Computed values

Q: What does mBJ give for GaAl₂As₃ (Imm2) (-3.6% strain along [100], no Poisson relaxation) (remark: doubtful)?
A: The me* is 0.35 m_e.

Q: What does PET-OMat-S (machine-learned potential) give for SnSi₉C₂ (Cm)?
A: The formation energy from the elements is 0.23 eV per atom.

Task: estimate the GGA-PBE result for MgZnO₂ (P3m1) (-2.25% strain along [11-20], no Poisson relaxation).
Answer: avg. NN distance rNN 1.979 angstrom, minimum first-shell distance around Mg 1.965 angstrom and maximum first-shell Mg–neighbour separation r_max 1.988 angstrom

Task: estimate the PBE+D3(BJ) result for P-AuBr (+2% strain along [100], no Poisson relaxation).
Answer: avg. NN distance rNN 2.482 angstrom, minimum first-shell distance around Br 2.482 angstrom and maximum first-shell Br–neighbour separation r_max 2.482 angstrom

Task: estimate the Stillinger-Weber (force field) result for zinc-blende ZnSe (F-43m).
Answer: mean atomic volume 22.8 Å³ per atom
As measured, ZnSe (F-43m) has a volume of 22.76 Å³/atom (diffraction).

Task: estimate the SevenNet-l3i5 (machine-learned potential) result for HfZr₂NbO₈ (P-4m2) (remark: without LO-TO splitting).
Answer: highest Γ-point phonon frequency 629 cm-1

Task: estimate the optB88-vdW result for PbSnTe2 (Pmma) (+1% biaxial strain in the (001) plane).
Answer: mean atomic volume 35.6 Å³ per atom

Q: What does GGA-PBEsol give for delta-HfN (biaxial ε∥ = +1.2%, (001) plane)?
A: The lowest ω_opt(Γ) (< 0 if imaginary) is 475.6 cm-1.